## Ag2HgSiS2Se2 (#5)
PBEsol results
elastic Debye temperature: 189.4 K

## TaAu2 (#191)
PBEsol+SOC results
elastic Debye temperature: 256.6 K

## BaSrMg4Ag6 (#191)
PET-OMat-S (machine-learned potential) results
elastic Debye temperature: 226.8 K

## BaSrZn (#216)
PBEsol results
elastic Debye temperature: 121.2 K

## TlCaRhI6 (#149)
PBEsol results
elastic Debye temperature: 96.83 K

## TlYTe2 (R3m)
vdW-DF3-opt1 results
elastic Debye temperature: 170.1 K

## InNiSn (#216)
PBEsol results
elastic Debye temperature: 283.1 K

## Y2CuAgSn (#38)
PBEsol results
elastic Debye temperature: 252.9 K

## tristrontium diarsenide (Sr3As2) (#164)
vdW-DF3-opt2 results
elastic Debye temperature: 207.3 K

## GaIn4P2As3 (#44)
PET-MAD-S 1.6 (machine-learned potential) results
elastic Debye temperature: 269.5 K

## Zr5Ru (#65)
PBEsol results
elastic Debye temperature: 296.6 K

## Zr2TaRu6Al3 (#65)
PBEsol results
elastic Debye temperature: 423.2 K

## InGaSe3 (Cc)
PET-OMat-S (machine-learned potential) results
elastic Debye temperature: 186.3 K

## Mg2ZnS2Se (#36)
PBEsol results
elastic Debye temperature: 299.5 K

## dicalcium cuprate (Ca2CuO3) (#71)
r²SCAN results
elastic Debye temperature: 584.2 K
experiment: Debye temperature = 521 K (single crystal, calorimetric, heat capacity)

## MgZrN2 (#166)
PET-OMAD-S (machine-learned potential) results
elastic Debye temperature: 725.1 K